Computed values

compound & symmetry & case & experiment & method & remark & result \\
\hline
RhZr2 & I4/mcm & - & - & DFT-PBEsol & - & electronic density of states near the Fermi level (within about 0.4 eV) 1.244 states/eV per atom \\
Pb$_3$GeSe$_4$ & R-3m, No. 166 & - & - & DFT-PBEsol & - & second-order elastic constant C$_{44}$ 52.04 GPa; isotropic Poisson ratio (VRH) 0.256; polycrystalline longitudinal sound velocity 3.549 km/s; polycrystalline shear wave velocity 2.033 km/s; θ$_D$^el 225.3 K \\
BaIrRhO6 & P312 & - & - & PBEsol+DMFT & - & largest paramagnetic-state d-shell local moment at long times 0.050 Bohr magnetons; largest instantaneous d-shell magnetic moment 1.275 Bohr magnetons; quasiparticle mass enhancement factor m*/m$_b$ 1.012 \\
AlInTaHf & P4mm, No. 99 & - & - & hybrid DFT (HSE06) & - & bulk modulus 131 GPa \\
CuPt$_2$Mg$_3$ & Cmmm, No. 65 & - & - & r²SCAN+rVV10 & - & ΔH$_f$ -0.59 eV per atom \\
AlSr$_3$ & P4/mmm, No. 123 & - & - & vdW-DF2 & - & calculated band gap 0.00 eV \\
Zn$_4$Pd$_2$TaZr$_5$ & I4/mmm, No. 139 & - & - & PET-MAD-S 1.6 (machine-learned potential) & - & highest zone-center phonon frequency of the computed cell 222.1 cm-1 \\
LuLaCs$_2$S$_4$ & P-3m1, No. 164 & - & - & DFT (r2SCAN) & - & volume 30.3 Å3/atom \\
B2NP & R3m & +1.5% biaxial strain in the (10-10) plane & - & DFT (r2SCAN) & - & calculated minimum vertical band gap 1.338 eV \\
Sc3Ru3BP2 & P-62m & - & - & DFT (r2SCAN) & - & length of lattice vector a 6.576 Å; c-axis length 3.386 Å; ρ$_{calc}$ 6.690 g/cm3; average nearest-neighbour interatomic distance 2.457 Å \\
PdLi$_2$Sb & F-43m, No. 216 & - & - & DFT-PBEsol & without LO-TO splitting & highest optical phonon frequency at Γ 368 cm-1 \\
AlN & F-43m & - & electronic permittivity = 4.2 (zinc blende); AlN (phase not stated): refractive index = 2.2 (visible light) & DFT (LDA) & - & mean clamped-ion dielectric constant 4.584; isotropically averaged refractive index n(λ → ∞) 2.141; n$_e$ − n$_o$ 0.000 \\
calcium indate & Cmcm, No. 63 & +0.5% (100) biaxial strain & - & DFT-PBEsol & - & energy relative to the unstrained structure 0.605 meV per atom; average in-plane stress (tensile positive) 1.533 GPa \\
Ge3Sn3C2 & Pmm2 & - & - & DFT (r2SCAN) & - & electronic density of states near the Fermi level (within about 0.2 eV) 0.218 states/eV per atom \\
β-lithium aluminide & - & +2.25% (110) biaxial strain & - & DFT-PBEsol & - & volume 16.4 Å3/atom \\
Cs3PS3 & R3m & -1.5% uniaxial strain along [1-100] & - & hybrid DFT (HSE06) & - & volume 35.2 Å3/atom \\
AgAu4Sn & F-43m & - & - & MACE-MPA-0 (machine-learned potential) & - & volume 20.5 Å3/atom \\
Al$_2$ZnSiN$_4$ & I-42m, No. 121 & - & - & DFT (r2SCAN) & - & static k value 8.5 \\
AlIr$_2$YLa & C2, No. 5 & - & - & PBEsol+U & - & electronic density of states near the Fermi level (within about 0.4 eV) 0.617 states/eV per atom \\
W$_4$Ti$_5$ & P-3m1, No. 164 & - & - & DFT-PBEsol & without LO-TO splitting & highest optical phonon frequency at Γ 255 cm-1 \\
barium aluminosilicate & P-3, No. 147 & - & BaAl2Si2O8 (P21/c): volume = 14.35 Å³/atom (diffraction) & MACE-MPA-0 (machine-learned potential) & - & volume 15.1 Å3/atom \\
cadmium gallium telluride & R-3m, No. 166 & in the MgGa$_2$Te$_4$ lattice & - & r²SCAN+D3(BJ) & - & lowest q = 0 optical phonon frequency ν$_{opt}$ (minus sign if imaginary) 13.61 cm-1 \\
Ag2GeSTe2 & P3m1 & - & - & DFT-PBEsol & - & volume 21.8 Å3/atom \\
TiTa2C2 & Immm & - & - & r²SCAN+D3(BJ) & - & electronic density of states near the Fermi level (within about 0.2 eV) 0.436 states/eV per atom; ħω_p (directional average) 4.582 eV; direction-averaged resistivity scaling figure of merit (ρ$_{0λ}$) 12.23 10⁻¹⁶ Ω m² \\